α-GeSe in #62, 2D sheet, layer count 3 | HSE06 | electron affinity: 3.43 eV [experiment: GeSe (Pnma): electron affinity 4.27 eV (ionisation energy less the band gap)]
Ga1 In1 S1 Se1 in #156, 2D sheet, 1L | PBE+D3(BJ) | electron affinity: 4.47 eV
alpha-SnS, (110) slab, 3.8 Å thick layer | PBE | electron affinity: 4.22 eV [experiment: SnS (Pnma): electron affinity 3.65 eV (single crystal, 300 K, XPS and IPES)]
Al1 O4 Ta1 in #119, (100) slab, 5.7 Å thick layer | LDA | electron affinity: 4.55 eV